DFT results

AlN grown in a hydrogen ambient (10^0 bar, 900 °C, anion share 1) with Mg at a doping level of 10^16 cm⁻³ and given a post-growth anneal at 850 °C | VASP (PBEsol) (remark: hydrogen from H2 or its compound with the anion, whichever gives it the lower chemical potential) | acceptor ionization energy: 0.253 eV
AlAsO4 (aluminium arsenate) (space group No. 65) | HSE06 | calculated direct band gap: 3.62 eV
K3BiSe3 (space group P213) | r²SCAN+rVV10 | formation enthalpy: -1.1 eV atom⁻¹
cubic zirconium vanadate (space group No. 205), neutral O vacancy (Vac_{O}), O-rich | r²SCAN | E_f: 5.0 eV
Li2BaGe (space group No. 59) | PBE | magnetic moment: 0.0 μB/atom
Tl2PdSe2 (space group No. 55) | r²SCAN+rVV10 | volume per atom: 25 Å3/atom
HfO2: monoclinic HfO2 with 2 O added, in charge state −2, structure 028ea2 | r²SCAN | E − E_initial: -0.44 eV
AlGeAsO6 (space group P312) | r²SCAN | volume per atom: 9 Å3/atom
orthorhombic perovskite yttrium scandate | r²SCAN | self-trapping energy E_ST of a hole: 0.47 eV | ε_STH − ε_VBM: 1.82 eV
ZrFeAs (space group No. 189) | r²SCAN | volume per atom: 16 Å3/atom
NbAu5Cd (space group Cm) | r²SCAN | formation enthalpy: -0.1 eV atom⁻¹
Zn2TiO4 (space group Imma) | r²SCAN | volume per atom: 11 Å3/atom; vs expt.: Zn2TiO4 (P4322): volume 10.81 Å³/atom (diffraction)